Calculated properties

crystal, space group, case, theory, remark, result, experimental value
Fe2O2(SO4), R3m, -, r2SCAN+U, -, volume per atom 12 Å^3/atom, -
NiSnTe, Pmn2_1, -, r²SCAN, -, ρ 7.81 g/cc; formation energy with respect to competing phases 9 meV/atom; cohesive energy 3.64 eV/atom; DOS at E_F 0.39 per eV per atom, -
NaMn2O4, C2/m, -, r²SCAN, -, net magnetization 0.0 Bohr magnetons per atom, -
AlMg3N3, P2/m, -, "diffusion Monte Carlo on cohesion (with LDA's fixed nodes, against r2SCAN)", -, cohesive energy correction ΔE_coh from diffusion quantum Monte Carlo -0.09 eV/atom, -
alpha-strontium metasilicate, C2/c, -, r2SCAN0, -, computed bandgap energy 7.5 eV, -
KVFeAs2, I-4m2, -, r²SCAN, -, enthalpy of formation -0.5 eV/atom, -
calcium iridate, Cmcm, -, GGA-PBE, -, bulk modulus B_0 159 GPa, "bulk modulus 181 GPa (single crystal, single-crystal compression to 8 GPa)"
U3P3S, R3c, "species: ice, start: crystal", GGA-PBE, the crystal is unstable, −ΔE_rxn with H2O(s) 1.23 eV per molecule, -
Be3N2, P63/mmc, -, HSE, -, volume per atom 7 Å^3/atom, Be3N2 (Ia-3): volume 6.75 Å³/atom (diffraction)
CsF9Ti2, Imma, -, r²SCAN, -, enthalpy of formation -3.6 eV/atom, -
LiAu2TaS4, P2/m, -, HSE06+D3, -, volume per atom 19 Å^3/atom, -
Ca2LuO5Tl, C2/m, -, HSE, -, computed bandgap energy 2.9 eV, -
Ni2ScO4, I41/a, -, r²SCAN, -, volume per atom 10 Å^3/atom, -
Co2PdPt2, I4mm, -, r²SCAN, -, ρ 14.93 g/cc; formation energy with respect to competing phases 11 meV/atom; cohesive energy 5.09 eV/atom; DOS at E_F 0.67 per eV per atom, -
BaN4WZr, I-4, -, r²SCAN, -, enthalpy of formation -1.1 eV/atom, -
As2EuOs2, I4/mmm, -, r²SCAN, -, ρ 11.82 g/cc; formation energy with respect to competing phases 197 meV/atom; cohesive energy 5.26 eV/atom; DOS at E_F 0.52 per eV per atom, -